Simulation summary

[GGA-PBEsol] Ba2ZrPbO6 (No. 123): a = 4.233 Å, c-axis length = 8.423 Å, ρ_calc = 7.360 g/cc, average nearest-neighbor distance = 2.271 Å, distance from oxygen to the closest atom in its first coordination shell = 2.057 Å, maximum first-shell bond length around oxygen = 2.154 Å
[LDA] LiCa2LaTi4O12 (No. 139): a = 5.397 Å, c-axis length = 15.27 Å, ρ_calc = 4.549 g/cc, average nearest-neighbor distance = 2.057 Å, distance from lithium to the closest atom in its first coordination shell = 2.699 Å, maximum first-shell bond length around lithium = 2.750 Å
[GGA-PBEsol] Heusler YCu2In: a = 6.538 Å, ρ_calc = 7.861 g/cc, average nearest-neighbor distance = 2.831 Å [measured: a = 6.601 Å (diffraction)]
[GGA-PBEsol] β-Si3N4 (P63/m), +2.25% biaxial strain in the (0001) plane: a = 7.805 Å, c-axis length = 2.886 Å, ρ_calc = 3.060 g/cc, average nearest-neighbor distance = 1.754 Å, distance from silicon to the closest atom in its first coordination shell = 1.752 Å, maximum first-shell bond length around silicon = 1.770 Å [measured: unstrained Si3N4 (P63/m): a = 7.604, c = 2.906 Å (295 K, diffraction); unstrained Si3N4 (β, P63/m): density = 3.1 g/cm³ (ceramic, hot-pressed)]